Calculated properties

Within PBEsol, AcAs4K2LaLi4 [C2/m, monoclinic] (under biaxial strain of -0.5% in the (001) plane) is found to have a mean atomic volume of 24.5 Å3/atom.
P2Ru2Sc [I4/mmm, tetragonal] was studied in PBEsol, where its mean atomic volume equals 14.5 Å3/atom.
KAlSi [P63/mmc] was studied in vdW-DF, where its mean atomic volume equals 29.6 Å3/atom.
Within B1WC, AlCoLiV [F-43m, cubic] (under biaxial strain of -1.2% in the (001) plane) is found to have a mean atomic volume of 11.2 Å3/atom.
Within r2SCAN+SOC, L11 CuPt [R-3m, rhombohedral] is found to have a mean atomic volume of 13.6 Å3/atom.
AsClSe [C2/m, monoclinic] was studied in HSE06+D3(BJ), where its mean atomic volume equals 23.6 Å3/atom.
Within PBEsol, Cl6GeLi2Pb [R3, rhombohedral] is found to have a mean atomic volume of 23.3 Å3/atom.
Within r2SCAN+D3(BJ)-ATM, InS3Sb [Cmc2_1, orthorhombic] (uniaxial [010] strain of -1.2%) is found to have a mean atomic volume of 23.7 Å3/atom.
Within PET-OMat-S (machine-learned potential), AuNi [P4/nmm, tetragonal] is found to have a mean atomic volume of 14.3 Å3/atom.
Y2ScInN4 [Pmmm] (at 10 GPa) was studied in MACE-MPA-0 (machine-learned potential), where its mean atomic volume equals 12.9 Å3/atom.
Within PBEsol, ZrAgCu [P-6m2] is found to have a mean atomic volume of 16.4 Å3/atom.
Within r2SCAN, ordered Cd0.5Hg0.5S [P-4m2, tetragonal] (under 2 GPa) is found to have a mean atomic volume of 24.9 Å3/atom.
ordered Sn0.3Si0.7 [I-4m2, tetragonal] (uniaxial [110] strain of +3%) was studied in HSE06, where its mean atomic volume equals 24.3 Å3/atom.
Within MACE-MPA-0 (machine-learned potential), Ga2O3 [Pbcn] (-0.5% biaxial strain in the (010) plane) is found to have a mean atomic volume of 9.7 Å3/atom. Experimentally, unstrained Ga2O3 (C2/m) has a volume of 10.44 Å³/atom (273 K, diffraction).
GeSi3 [Pmma] (+2% uniaxial strain along [100]) was studied in SevenNet-l3i5 (machine-learned potential), where its mean atomic volume equals 21.4 Å3/atom.
Bi6Ca4O13 [Amm2, orthorhombic] (under 20 GPa) was studied in HSE06, where its mean atomic volume equals 13.5 Å3/atom.